First-principles data

LuNi₄P₂ (001) surface [P4₂/mnm], film 7.1 angstroms in thickness / DFT-r2SCAN / work function φ 4.4 eV
quartz (SiO₂) [P3₂21], Ga replacing Si, on 1 of 9 sublattice sites / DFT-PBE / total spin moment per cell 0.999 μ_B / max. atomic spin moment m_s 0.153 μ_B
LiNb₂O₅ (010) surface [Pmmn], film 12.1 angstroms in thickness / DFT-PBEsol / work function φ 3.4 eV
Nb₂CN [P3̄m1], at a (0001) biaxial strain of +2% / DFT-PBEsol / DOS near E_F (about ±0.4 eV) 0.427 states/eV per atom
TiTa (010) surface [Cmmm], film 9.3 angstroms in thickness / DFT-PBE / surface formation energy 2.1 J m⁻²
WMo₃S₃Se₅ [P3m1], N replacing S (site 3 of 3), 16.7% N doping / DFT-r2SCAN / calculated E_LUMO − E_HOMO 0.000 eV
NiS₂ [Pnma] / DFT-PBE / ΔE_f -0.2 eV atom⁻¹; vs experiment: NiS2 (Pa-3): formation enthalpy = -125 kJ/mol
Hf₃Se₅Te [R3], 2D sheet, layer count 1 / PBE+D3(BJ) / cleavage energy 0.4 J m⁻²
Ta3CN2 [R32], Mo substituting for Ta, 1 in 12 / DFT-r2SCAN / ΔE_sub 0.5 eV
WMoS4 [R3m], As substituting for S (site 3 of 4), under +1% of biaxial strain in the (0001) plane, 1 in 16 / PET-MAD-S 1.6+D3(BJ) (machine-learned potential) / ΔE_sub 1.7 eV
Ge₃Sc₆Sb₆As₂Te₁₉ [P31m], dopants on mutually distant sites / DFT (LDA) / pair interaction energy (negative = attractive) -0.279 eV
fluorite-type LaH₂ (311) surface, film 10.1 angstroms in thickness / RPBE / DOS near E_F (about ±0.2 eV) 0.378 states/eV per atom
Ga₂PSb [P4̄m2] / PBE+D3(BJ) (remark: doubtful: the gap is so narrow that the bands may be crossed or inverted) / calculated band gap 0.1 eV
HfZr₂TiS₆O₂ [C2] / DFT-PBE (remark: doubtful: it includes the strain energy of another functional's geometry) / ΔE_f -1.7 eV atom⁻¹
Al [Fm-3m] / EAM (force field) / cell volume per atom 17 Å³/atom; vs experiment: volume = 16.41 Å³/atom (diffraction)
NaCu₄Sb₂ (112̄0) surface [R3̄m], film 4.3 angstroms in thickness / DFT-r2SCAN / DOS near E_F (about ±0.2 eV) 0.316 states/eV per atom